{"formula": "Ru5W2", "sg": "R-3m, no. 166", "xc": "DFT (LDA)", "D(E) averaged from about 0.2 eV below to about 0.2 eV above EF [states/eV per atom]": 1.128}
{"formula": "Ti2TaS2Se4", "sg": "Cm, no. 8", "case": "in the TaSn2S2Se4 lattice", "xc": "HSE06+D3(BJ)", "D(E) averaged from about 0.2 eV below to about 0.2 eV above EF [states/eV per atom]": 0.149, "spin polarisation near the Fermi level [%]": 99.96, "maximum atom-resolved spin moment [μB]": 0.422}
{"formula": "W2Ta", "sg": "Fd-3m, no. 227", "xc": "BLYP", "D(E) averaged from about 0.2 eV below to about 0.2 eV above EF [states/eV per atom]": 0.970}
{"formula": "FeB", "sg": "I41/amd", "case": "at 10 GPa", "xc": "DFT-PBEsol", "D(E) averaged from about 0.2 eV below to about 0.2 eV above EF [states/eV per atom]": 0.716, "spin polarisation near the Fermi level [%]": -64.96, "maximum atom-resolved spin moment [μB]": 1.321, "lab value": "FeB (Pnma) at ambient pressure: ordered moment = 1.1 μB (for Fe, 4 K, magnetisation)"}
{"formula": "ZrSe3", "sg": "Cmcm, no. 63", "case": "under 3 GPa pressure", "xc": "rev-vdW-DF2", "D(E) averaged from about 0.2 eV below to about 0.2 eV above EF [states/eV per atom]": 0.270}
{"formula": "Ag5Si", "sg": "C2/m, no. 12", "xc": "WC", "D(E) averaged from about 0.2 eV below to about 0.2 eV above EF [states/eV per atom]": 0.251}
{"formula": "NaNdO2", "sg": "R-3m", "xc": "DFT-PBEsol", "D(E) averaged from about 0.2 eV below to about 0.2 eV above EF [states/eV per atom]": 1.071, "Fermi-surface average of vF [10⁵ m/s]": 0.908, "spin polarisation near the Fermi level [%]": 100, "maximum atom-resolved spin moment [μB]": 2.840}
{"formula": "NiV", "sg": "Pm-3m, no. 221", "xc": "DFT (LDA)", "D(E) averaged from about 0.2 eV below to about 0.2 eV above EF [states/eV per atom]": 2.111, "Fermi-surface average of vF [10⁵ m/s]": 2.307, "maximum atom-resolved spin moment [μB]": 0.000}
{"formula": "GaNiCr4C2", "sg": "P-6m2, no. 187", "case": "ε_[11-20] = +1.5%, uniaxial", "xc": "DFT-PBEsol", "D(E) averaged from about 0.2 eV below to about 0.2 eV above EF [states/eV per atom]": 1.024, "total energy per atom referenced to zero strain [meV atom⁻¹]": 2.116, "axial stress under uniaxial loading (tensile positive) [GPa]": 4.391}
{"formula": "ErCu2As2", "sg": "P-3m1", "case": "on the lattice of UCu2As2", "xc": "DFT (r2SCAN)", "D(E) averaged from about 0.2 eV below to about 0.2 eV above EF [states/eV per atom]": 0.511, "spin polarisation near the Fermi level [%]": -5.94, "maximum atom-resolved spin moment [μB]": 2.850}
{"formula": "Sn2S3Se", "sg": "Fmm2", "case": "at 12 GPa", "xc": "HSEsol", "D(E) averaged from about 0.2 eV below to about 0.2 eV above EF [states/eV per atom]": 0.328}
{"formula": "Ga2CdHf", "sg": "P4/mmm, no. 123", "case": "in the HfZnGa2 lattice", "xc": "DFT (r2SCAN)", "D(E) averaged from about 0.2 eV below to about 0.2 eV above EF [states/eV per atom]": 0.253, "Fermi-surface average of vF [10⁵ m/s]": 8.981, "G_VRH [GPa]": 78.98, "isotropic Young's modulus in the Voigt–Reuss–Hill (VRH) scheme [GPa]": 204.8, "elastic constant C11 [GPa]": 259.6, "elastic constant C12 [GPa]": 139.1}
{"formula": "NbMoAlC", "sg": "P-3m1", "xc": "DFT (r2SCAN)", "D(E) averaged from about 0.2 eV below to about 0.2 eV above EF [states/eV per atom]": 0.369}
{"formula": "NiTa7", "sg": "Im-3m, no. 229", "case": "ε_biax = +2.25% in the (110) plane", "xc": "DFT (r2SCAN)", "D(E) averaged from about 0.2 eV below to about 0.2 eV above EF [states/eV per atom]": 0.992, "total energy per atom referenced to zero strain [meV atom⁻¹]": 11.30, "average of the two in-plane principal stresses (tension taken as positive) [GPa]": 4.734}
{"formula": "Fe5ZrSc4", "sg": "P4/mmm, no. 123", "xc": "AM05", "D(E) averaged from about 0.2 eV below to about 0.2 eV above EF [states/eV per atom]": 1.577, "spin polarisation near the Fermi level [%]": -62.35, "maximum atom-resolved spin moment [μB]": 2.106}
{"formula": "Mg7Pb", "sg": "P-6m2", "xc": "WC", "D(E) averaged from about 0.2 eV below to about 0.2 eV above EF [states/eV per atom]": 0.431}